First-principles data

crystal  symmetry  case  method  result  experiment
NaMnInS3  #4  -  DFT (r2SCAN)  volume 25.1 Å^3/atom  -
Mn2CoPd  #225  -  DFT (r2SCAN)  volume 13.5 Å^3/atom  -
CdCoS2  #156  -  DFT (r2SCAN)  volume 21.7 Å^3/atom  -
K2CuAuO2  #44  -  HSE06+D3  calculated energy gap 2.83 eV  -
Ba5Ca2Th2O11  #139  -  DFT (r2SCAN)  net spin moment 0.00 μB per atom  -
KLaSe2  R-3m  -  DFT (PBE)  ΔHf -1.83 eV/atom  -
Li4(HF2)F3  #187  -  DFT (PBE)  volumetric mass density 2.42 g/cm³; ΔE vs. competing phases 19 meV atom⁻¹; cohesive energy of the solid 4.13 eV/atom  -
K3LiPd2O6  C2/m  -  DFT (PBE)  ΔHf -1.04 eV/atom  -
LiScSe2  #122  -  hybrid DFT (HSE06)  calculated energy gap 3.32 eV  -
Na3NbSe4  #36  -  DFT (PBE)  calculated Eg^dir 1.35 eV  -
As2I4·H2O  #1  -  hybrid DFT (HSE06)  calculated Eg^dir 2.78 eV  -
Ca5Pt3Au2  #63  -  DFT (r2SCAN)  ΔHf -0.93 eV/atom  -
Sr2MnOF5  C2/m  -  r²SCAN+U  volume 14.2 Å^3/atom  -
SrMg2As2  P-3m1  -  r²SCAN+rVV10  net spin moment 0.00 μB per atom  -
KZn2(BO3)Cl2  #155  -  hybrid DFT (HSE06)  volume 21.1 Å^3/atom  -
NiTi4N3  #194  -  DFT (PBE)  net spin moment 0.00 μB per atom  -
WC-type chromium monocarbide  -  no spin  DFT (PBE)  bulk modulus B 344 GPa  -
Hg4O2BrF  Cc  -  hybrid DFT (HSE06)  calculated Eg^dir 2.80 eV  -
Na3Ag2V3F22  #2  -  r²SCAN+U+rVV10  ΔHf -2.58 eV/atom  -
alpha-beryllium dichloride  #72  -  r²SCAN+rVV10  net spin moment 0.00 μB per atom  -
VWB3  #63  -  DFT (PBE)  ΔHf -0.58 eV/atom  -
Li4CuF6  #12  -  DFT (r2SCAN)  volume 9.4 Å^3/atom  -
K2MgGeO4  #82  -  r²SCAN+U  ΔHf -2.27 eV/atom  -
V2Ni7Ge  #12  -  DFT (r2SCAN)  volumetric mass density 8.75 g/cm³; ΔE vs. competing phases 20 meV atom⁻¹; cohesive energy of the solid 4.81 eV/atom; Fermi-level density of states 0.52 per eV per atom  -
Cs2CrF4  #64  -  r²SCAN+U  volumetric mass density 4.61 g/cm³; ΔE vs. competing phases 44 meV atom⁻¹  -
Fe2VO5  C2/m  -  r²SCAN+rVV10  maximum local moment m_max 3.54 Bohr magnetons; saturation magnetic polarisation Js 0.05 T; unsigned degree of spin polarisation at EF 16 %; energy gain of the FM state over the most stable alternative spin configuration -47 meV per magnetic atom  -
cobalt(II) chromite spinel  -  -  DFT (r2SCAN)  maximum local moment m_max 2.42 Bohr magnetons; saturation magnetic polarisation Js 0.49 T; energy gain of the FM state over the most stable alternative spin configuration -83 meV per magnetic atom  saturation moment per atom = 0.0257 μB (spinel, 4 K)
KFeF4 (potassium tetrafluoroferrate(III))  #63  -  r²SCAN+rVV10  volume 14.9 Å^3/atom  KFeF4 (Pmn21): volume = 15.11 Å³/atom (diffraction)
LuMn2Te5  #129  -  DFT (r2SCAN)  maximum local moment m_max 4.19 Bohr magnetons; saturation magnetic polarisation Js 0.00 T; unsigned degree of spin polarisation at EF 0.0 %; energy gain of the FM state over the most stable alternative spin configuration -385 meV per magnetic atom  -
Sr2FeRuO6  C2/m  -  DFT (r2SCAN)  volumetric mass density 5.77 g/cm³; ΔE vs. competing phases 47 meV atom⁻¹; cohesive energy of the solid 5.33 eV/atom  -
ordered CsBa0.5Sr0.5Cl3  #225  -  DFT (r2SCAN)  volumetric mass density 2.96 g/cm³; ΔE vs. competing phases 52 meV atom⁻¹; cohesive energy of the solid 3.90 eV/atom  -
Ca2La3Pb3  #193  -  DFT (r2SCAN)  maximum local moment m_max 0.09 Bohr magnetons; saturation magnetic polarisation Js 0.04 T; unsigned degree of spin polarisation at EF 5 %; energy gain of the FM state over the most stable alternative spin configuration 35 meV per magnetic atom  -